Simulation summary

As measured, Cu (Fm-3m) at ambient pressure has a volume of 11.49 Å³/atom (180 K, diffraction). PET-OMAD-S (machine-learned potential) gives fcc copper (P = 6 GPa) a mean atomic volume of 10.9 Å³ per atom.

PBEsol predicts that orthorhombic Nb$_{2}$MoSi$_{6}$ in C222, orthorhombic ((001) biaxial strain, ε = -1.5%) has a mean atomic volume of 13.7 Å³ per atom.

PET-OMat-S (machine-learned potential) gives tetragonal WRuN in P4/nmm, tetragonal (ε_[100] = +2.4%, uniaxial) a mean atomic volume of 11.8 Å³ per atom.

PET-OMat-S (machine-learned potential) gives monoclinic GaAlO$_{3}$ in Cm, monoclinic ((100) biaxial strain, ε = +2%) a mean atomic volume of 10.5 Å³ per atom.

PBEsol gives monoclinic Al$_{3}$PAsSb in Cm, monoclinic ((001) biaxial strain, ε = +4.5%) a mean atomic volume of 25.2 Å³ per atom.

rev-vdW-DF2 predicts that WMoS3Se in P3m1 (+1% biaxial strain in the (0001) plane) has a mean atomic volume of 18.8 Å³ per atom.

Measurements on unstrained Si3N4 (P63/m) find a volume of 10.39 Å³/atom (150 K, diffraction). GFN1-xTB (tight binding) gives willemite-II Si3N4 in I-43d (+2.4% uniaxial strain along [111]) a mean atomic volume of 10.6 Å³ per atom.

PET-OMat-S (machine-learned potential) gives W2NbCrN4 in P3m1 (+2% biaxial strain in the (0001) plane) a mean atomic volume of 10.4 Å³ per atom.

MACE-MPA-0 (machine-learned potential) gives orthorhombic In$_{2}$GaSb$_{2}$As in Imm2, orthorhombic a mean atomic volume of 31.8 Å³ per atom.

PBEsol gives tetragonal scandium tantalate in P$\bar{4}$m2, tetragonal a mean atomic volume of 10.4 Å³ per atom.

In the lab, CdS (P63mc) shows a volume of 25.12 Å³/atom (diffraction). MACE-MPA-0 (machine-learned potential) predicts that wurtzite cadmium sulphide has a mean atomic volume of 26.3 Å³ per atom.

vdW-DF-cx gives Mg2Br3I in P3m1 a mean atomic volume of 29.2 Å³ per atom.

PBEsol gives LiCuFBr in P3m1 a mean atomic volume of 17.4 Å³ per atom.

PBE+D3(BJ) predicts that tetragonal AgSbF$_{2}$Br$_{2}$ in P4mm, tetragonal ((001) biaxial strain, ε = +0.5%) has a mean atomic volume of 21.3 Å³ per atom.

PET-OMat-S+D3(BJ) (machine-learned potential) gives rhombohedral BiSbSeTe$_{2}$ in R3m, rhombohedral a mean atomic volume of 30.6 Å³ per atom.

PBE predicts that hexagonal RhCo in P$\bar{6}$m2, hexagonal has a mean atomic volume of 12.9 Å³ per atom.

PET-OMat-S (machine-learned potential) gives hexagonal NbCrSi in P$\bar{6}$2m, hexagonal a mean atomic volume of 14.2 Å³ per atom.

PET-MAD-S 1.6+D3(BJ) (machine-learned potential) predicts that trigonal Hf$_{2}$SSe$_{3}$ in P$\bar{3}$m1, trigonal (P$\bar{3}$m1 ordering, 25% unlike pairs) has a mean atomic volume of 24.4 Å³ per atom.

MACE-MPA-0 (machine-learned potential) gives orthorhombic TaNb$_{3}$N$_{4}$ in Imm2, orthorhombic a mean atomic volume of 10.9 Å³ per atom.

r²SCAN predicts that orthorhombic InGa$_{3}$As$_{2}$Sb$_{2}$ in Amm2, orthorhombic has a mean atomic volume of 27.3 Å³ per atom.

GFN1-xTB (tight binding) gives monoclinic AlB$_{5}$N$_{4}$P$_{2}$ in Cm, monoclinic a mean atomic volume of 11.4 Å³ per atom.

MACE-MPA-0+D3(BJ) (machine-learned potential) gives cubic BST50 in Fm$\bar{3}$m, cubic ((001) biaxial strain, ε = +1.5%) a mean atomic volume of 12.7 Å³ per atom.

PBEsol gives monoclinic HfZrN$_{2}$ in C2/m, monoclinic (C2/m ordered phase) a mean atomic volume of 11.6 Å³ per atom.

PBE gives monoclinic Pt$_{2}$NiCd in C2/m, monoclinic ((010) biaxial strain, ε = +0.5%) a mean atomic volume of 15.4 Å³ per atom.

optB88-vdW predicts that tetragonal ZrSi$_{3}$O$_{8}$ in P$\bar{4}$m2, tetragonal (P = 6 GPa) has a mean atomic volume of 19.2 Å³ per atom.

Experiment gives Nb (Im-3m) a volume of 18.07 Å³/atom (diffraction). r²SCAN+D3(BJ) gives cubic niobium in Im$\bar{3}$m, cubic a mean atomic volume of 17.7 Å³ per atom.

r²SCAN predicts that hexagonal NaB in P6$_{3}$/mmc, hexagonal has a mean atomic volume of 15.0 Å³ per atom.

PBEsol gives tetragonal HfSi$_{4}$C$_{5}$ in I$\bar{4}$, tetragonal a mean atomic volume of 11.3 Å³ per atom.

PBEsol gives HgBe3S4 in Pm (at 4.5 GPa) a mean atomic volume of 15.8 Å³ per atom.

GFN1-xTB (tight binding) predicts that orthorhombic SnSi$_{5}$ in Imm2, orthorhombic has a mean atomic volume of 23.3 Å³ per atom.

PBE predicts that CdZn2Se3 in Cc has a mean atomic volume of 25.5 Å³ per atom.

LDA gives trigonal Pb$_{2}$SnSe$_{3}$ in P$\bar{3}$m1, trigonal a mean atomic volume of 27.0 Å³ per atom.